First-principles data

Within DFT-PBE, the In3Al2P5 (11-20) surface (R3m) (4.0 Å thick film) is found to have a calculated minimum direct band gap of 2.186 eV. When In3Al2P5 (alloy, P63mc) is measured, the band gap is 2.23 eV (nanostructure, 300 K, photoluminescence). chalcopyrite AgInS2 was studied in HSE06@PBE, where its calculated minimum direct band gap equals 1.363 eV. Experimentally, it has a band gap of 1.9 eV (chalcopyrite). Within hybrid DFT (HSE06), As2Se3 (P21/c) (remark: doubtful: the k-points may have missed a band edge, or a crossing of bands) is found to have a calculated minimum direct band gap of 1.847 eV. Experiment gives As2Se3 (phase not stated) a smallest direct gap of 2.2 eV (single crystal, optical absorption and photoconduction). the Pb2SSe (110) surface (P4/mmm) (8.9 Å thick film) was studied in DFT (LDA), where its calculated minimum direct band gap equals 0.552 eV. In experiments on bulk PbS0.5Se0.5 (alloy, Fm-3m), the band gap is 0.33 eV (300 K). the tetragonal CaWO4 (001) surface (11.5 Å thick film) was studied in DFT-PBEsol, where its calculated minimum direct band gap equals 3.815 eV. Within HSE06@PBE, the Ag2Se (100) surface (Cmcm) (6.9 Å thick film) is found to have a calculated minimum direct band gap of 2.094 eV. In experiments on bulk Ag2Se (P212121), the band gap is 0.08 eV (293 K). A 2D sheet of Hf2ZrS4Te2 (C2/m) (2-layer-thick film) was studied in PBE+D3(BJ), where its calculated minimum direct band gap equals 0.848 eV. Within DFT (LDA), alpha-SnSe is found to have a calculated minimum direct band gap of 0.646 eV. When it is measured, the smallest direct gap is 1.07 eV (orthorhombic (GeS-type, Pnma), single crystal, 20 K, photoreflectance). Within HSE06@PBE, a sheet of Sb2Se3 (Pnma) (3 layers) is found to have a calculated minimum direct band gap of 1.345 eV. When bulk Sb2Se3 (orthorhombic, Pnma) is measured, the smallest direct gap is 1.17 eV (298 K). The (010) surface of InI (Cmcm) (6.2 Å film) was studied in PBE+SOC, where its calculated minimum direct band gap equals 2.090 eV. Within HSE06@PBE, a 2D sheet of CdI2-type MgI2 (P-3m1) (2-layer-thick film) is found to have a calculated minimum direct band gap of 4.909 eV. Within HSEsol, a slab cut parallel to the (110) plane of ScAlN2 (~8 Å slab cut parallel to the {100} planes of the cubic parent structure) is found to have a calculated minimum direct band gap of 2.512 eV.